DFT results

We ran DFT-HSE06 on orthorhombic BaCuO2I in Cmcm and found that its calculated band gap is 1.5 eV.

We ran DFT-r2SCAN on C40 tantalum disilicide and found that its calculated density is 9.11 g/cm³, its ΔE vs. competing phases is -104 meV per atom, its cohesive energy is 6.22 eV atom⁻¹ and its electronic DOS g(E_F) is 0.31 per eV per atom. Experiment gives it a density of 9.1 g/cm³ (ceramic, 298 K).

When RbCdP7 in P321 is calculated with DFT-r2SCAN, the cell volume per atom is 29 Å3/atom.

We ran DFT-r2SCAN on Fe4B in P4/mbm and found that its calculated density is 7.47 g/cm³, its ΔE vs. competing phases is 100 meV per atom, its cohesive energy is 5.02 eV atom⁻¹ and its electronic DOS g(E_F) is 0.56 per eV per atom. Experimentally, Fe4B (amorphous, metallic glass) has a density of 7.4 g/cm³.

When orthorhombic TlCuThSe3 in Cmcm is calculated with DFT-r2SCAN, the cell volume per atom is 28 Å3/atom. In experiments on it, the volume is 26.79 Å³/atom (100 K, diffraction).

We ran DFT-PBE on tetragonal SrPtAl2Si in I4mm and found that its calculated density is 6.08 g/cm³, its ΔE vs. competing phases is -48 meV per atom, its cohesive energy is 4.48 eV atom⁻¹ and its electronic DOS g(E_F) is 0.39 per eV per atom.

We ran DFT-r2SCAN on orthorhombic V3SiC in Cmcm and found that its cell volume per atom is 11 Å3/atom.

When TmPt4Hg in F-43m is calculated with DFT-PBEsol, the calculated density is 18.16 g/cm³ and the electronic DOS g(E_F) is 0.34 per eV per atom.

We ran DFT-r2SCAN on monoclinic iron(III) antimonate (FeSbO4) in Cm and found that its magnetic moment per atom is 0.3 μB per atom.

When tetragonal Fr2HgGeTe4 in I-42m is calculated with r2SCAN+rVV10, the magnetic moment per atom is 0.0 μB per atom.

We ran DFT-r2SCAN on tetragonal CrZnAl2 in I4/mmm (non-spin-polarized) and found that its bulk modulus is 141 GPa.

We ran DD-r2SCANH with spin-orbit coupling on NaVWO6 in Cm and found that its excess of the smallest direct bandgap over the fundamental bandgap at the DD-r2SCANH level is 0.02 eV.

When rhombohedral NaCuNb2S4 in R-3m is calculated with DFT-r2SCAN, the calculated density is 4.64 g/cm³ and the cohesive energy is 4.88 eV atom⁻¹.

We ran DFT-PBE on monoclinic KLiAlF5 in C2/c and found that its calculated density is 2.58 g/cm³, its ΔE vs. competing phases is -1 meV per atom and its cohesive energy is 4.73 eV atom⁻¹.

We ran r2SCAN+U on orthorhombic LiCoSbO4 in Imma and found that its formation enthalpy is -1.7 eV atom⁻¹.

When orthorhombic K2LiAlSb2 in Ibam is calculated with DFT-PBE, the cell volume per atom is 31 Å3/atom.

We ran r2SCANh on orthorhombic KLiZnCl4 in I222 and found that its calculated band gap is 6.3 eV.

We ran DFT-r2SCAN on tetragonal LaMg2H7 in P41212 and found that its calculated density is 3.30 g/cm³, its ΔE vs. competing phases is 12 meV per atom and its cohesive energy is 2.79 eV atom⁻¹. Experimentally, it has a density of 3.349 g/cm³.

When ThCoAl2 in Cmcm is calculated with DFT-r2SCAN, the magnetic moment per atom is 0.0 μB per atom.

We ran DFT-HSE06 on orthorhombic zinc(II) hydroxide (Zn(OH)2) in Pmn21 and found that its calculated band gap is 4.2 eV.

We ran DFT-PBE on perovskite-type CeRh3B and found that its calculated density is 10.07 g/cm³, its ΔE vs. competing phases is -22 meV per atom, its cohesive energy is 6.31 eV atom⁻¹ and its electronic DOS g(E_F) is 0.66 per eV per atom.

We ran r2SCAN+rVV10 on trigonal NaCa3S2Br3 in P3m1 and found that its calculated offset of the lowest direct gap above the band gap E_g in a free-standing single layer is 0.27 eV, its single-layer E_vac − E_VBM (E_vac − E_F for a metal) is 6.15 eV, its vacuum potential step across an isolated monolayer is 3.64 eV, its calculated band gap increase from bulk to freestanding monolayer is -1.48 eV and its areal magnetization of an isolated monolayer is 0 μB per nm².

When RbNaP2O6 in P1 is calculated with DFT-HSE06, the calculated direct band gap is 7.32 eV.

We ran DFT-r2SCAN on hexagonal K6VSbTe3 in P63mc and found that its formation enthalpy is -1.0 eV atom⁻¹.